Simulation summary

crystal, space group, system, functional, remark, result, experiment
tetragonal Ca2ZnN2, I4/mmm, interstitial Ca, r2SCAN with HSE06 band edges, further charges may be stable, number of unpaired electrons in the 0 charge state 2, -
orthorhombic PbO, Pnma, -, r2SCAN with spin–orbit coupling, -, intrinsic S at T = 900 K (DOS scattering model) -1091 μV/K, -
tetragonal Tm2Au2Sn, P4_2/mnm, 197Au Mössbauer parameters, r²SCAN, -, QS(Au) 1.09 mm/s; EFG tensor eigenvalue Vzz for Au 8.95 ×10²¹ V/m²; gold electric field gradient (EFG) asymmetry parameter 1, -
rhombohedral Sb2Se2S, R-3m, electron transport, HSE06 with spin–orbit coupling, -, maximum S²σ/τ at 900 K 20 ×10¹⁰ W/(m K² s), -
I41md TaP(001) on Fm-3m SrO(100), -, -, r2SCAN+rVV10 with HSE06 band edges, this method failed a lab check: a barrier's change between two metals on one substrate, n-SBH 3.38 eV; p-SBH 1.40 eV, -
GdYCu2O2S2, P4mm, -, r2SCAN with spin–orbit coupling, -, magnetocrystalline anisotropy constant 0.16 MJ/m³; E_MCA 0.12 meV per magnetic atom, -
ZrNI on Bi2Te2Se, -, -, r2SCAN+rVV10 with HSE06 band edges, this method failed a lab check: barrier for holes, barrier height for holes going from Bi2Te2Se to ZrNI -0.188 eV, -
ScIrGa4, Cmcm, -, r²SCAN, -, Ir quadrupolar coupling constant CQ (absolute value) 278 MHz; highest-frequency Ir NQR line 142 MHz, -
hexagonal Y10PdCd3, P6_3/mmc, -, r²SCAN, -, electron population outside the atomic regions per formula unit 0.94, -
K3Cu3Th2S7, Cmcm, on the r2SCAN structure, G0W0@HSE06, -, calculated band-gap energy 2.89 eV, "optical gap = 2.49 eV (at an unstated temperature, by optical spectroscopy)"
Mn4CoRu3, P4/mmm, -, r2SCAN with spin–orbit coupling, -, local orbital moment on Co for spin quantisation along the c axis 0.046 μ_B, -
tetragonal Ca2MgAuN, P4/mmm, 197Au Mössbauer parameters, r²SCAN, -, QS(Au) 0.93 mm/s; EFG tensor eigenvalue Vzz for Au 8.75 ×10²¹ V/m²; gold electric field gradient (EFG) asymmetry parameter 0.00, -
monoclinic Eu2GeS4, P2_1/m, -, r2SCAN+U, -, Weiss temperature 0.77 K, -
Sb(0001) on a TiO2-terminated cubic perovskite-structured SrTiO3(001) substrate, -, -, r2SCAN+rVV10, -, separation between the metal and substrate slabs 2.98 Å, -
Ti3Te2Se2, C2/m, -, r2SCAN with spin–orbit coupling, -, magnetocrystalline anisotropy constant 0.29 MJ/m³; E_MCA 0.093 meV per magnetic atom, -
tetragonal LaNiIrSn2, P4/nmm, -, r²SCAN, -, EFG tensor eigenvalue Vzz for Ir -3.61 ×10²¹ V/m²; iridium electric field gradient (EFG) asymmetry parameter 0.00; Ir quadrupolar coupling constant CQ (absolute value) 71.2 MHz; highest-frequency Ir NQR line 35.6 MHz, -
tetragonal ZrGeTe, P4/nmm, p-type carriers, HSE06 with spin–orbit coupling, -, "S (900 K, doping 1e+18 cm⁻³) 2 μV/K; S (900 K, doping 1e+19 cm⁻³) 2 μV/K; S (900 K, doping 1e+20 cm⁻³) 2 μV/K", -
tetragonal Ba2SrCaAu, P4/mmm, -, r²SCAN, -, EFG tensor eigenvalue Vzz for Au -12.2 ×10²¹ V/m²; gold electric field gradient (EFG) asymmetry parameter 0.00; Au quadrupolar coupling constant CQ (absolute value) 162 MHz, -
trigonal NaCrVCl6, P-31c, -, r2SCAN with spin–orbit coupling, -, magnetocrystalline anisotropy constant -0.0082 MJ/m³; E_MCA -0.0053 meV per magnetic atom, -
monoclinic CoMn2SiO4, Cm, -, r2SCAN+U, -, rms vibrational amplitude of Si in the a direction at 298 K 0.085 Å; rms vibrational amplitude of Si in the b direction at 298 K 0.071 Å; rms displacement of Si along c at 298 K 0.077 Å; rms vibrational amplitude of O in the a direction at 298 K 0.096 Å; rms vibrational amplitude of O in the b direction at 298 K 0.092 Å; rms displacement of O along c at 298 K 0.096 Å, -
LiMg4Os2H13, P63/mmc, interstitial Os, r2SCAN with HSE06 band edges, further charges may be stable, (0/-2) level relative to the valence band maximum 2.87 eV; (0/-2) level's depth below the conduction band minimum 1.72 eV, -
LaScPt2Ga2, P-3m1, -, r²SCAN, -, EFG tensor eigenvalue Vzz for Pt 36.4 ×10²¹ V/m²; platinum electric field gradient (EFG) asymmetry parameter 0.00, -
GdNb2O6, P-1, -, r2SCAN shifted to the HSE06 gap, -, refractive index n for 589 nm light polarised at 3° to the c axis 1.35; 589 nm refractive index along an indicatrix axis inclined at 36° to a 1.60; index of refraction at 51° to the b-axis for a wavelength of 589 nm 2.06, -
BaSrMgSi2O7, P21, "La on Ba's site, in the growth that favours it most", r2SCAN with HSE06 band edges, further charges may be stable, defect formation energy at mid-gap -0.83 eV, -
tetragonal Sr5Sn2As, I4/mcm, -, r²SCAN, -, distance between nearest tin atoms 2.94 Å; shortest Sr–Sn bond length 3.38 Å; shortest Sr–As bond length 3.53 Å, -
Ru in contact with H-terminated diamond(100), -, -, r²SCAN, -, interfacial energy per unit area (γ_int) 3.25 J/m², -
tetragonal V3Pd2, I4/mmm, -, r²SCAN, "The state that began with all its spins parallel has lost its moments, and lies 16 meV per spin above this order in r2SCAN, which is far less than parallel spins do in the model. So its spins don't follow the model, and none of these values can be relied on", Néel temperature 335 K; Weiss temperature -343 K; maximum magnon velocity 66 km s⁻¹, -
orthorhombic La2CoAg, Amm2, -, r²SCAN, -, mean spins by Hirshfeld partitioning (Co) 1.43 μB, -
Cu5Au2Zn, I4/mmm, 197Au Mössbauer spectrum, r²SCAN, -, QS(Au) -0.15 mm/s; EFG tensor eigenvalue Vzz for Au -1.39 ×10²¹ V/m²; gold electric field gradient (EFG) asymmetry parameter 0.00, -
hexagonal YZnGe, P6_3/mmc, -, r2SCAN with spin–orbit coupling, "The undoped crystal's own electrons and holes change the coefficient by 10 μV/K or more up to 10²¹ per cm³ at 300 K, up to 10²¹ at 600 K and up to 10²¹ at 900 K, and the second set's often at heavier doping and lower temperature too. Those values, of which some even have their sign reversed, hang on the overlap, and on giving electrons and holes the same relaxation time. r2SCAN can close a real gap. HSE06 gives these bands no gap", intrinsic S at T = 300 K (DOS scattering model) -2 μV/K; intrinsic S at T = 600 K (DOS scattering model) -2 μV/K; intrinsic S at T = 900 K (DOS scattering model) -2 μV/K, -
tetragonal FeAuBr4, P-42c, 197Au Mössbauer parameters, r2SCAN+rVV10, -, QS(Au) -0.18 mm/s; EFG tensor eigenvalue Vzz for Au -1.73 ×10²¹ V/m²; gold electric field gradient (EFG) asymmetry parameter 0.00, -
α-Li2IrO3, C2/m, -, r2SCAN+D3, -, net spin moment 0.00 μB/atom, -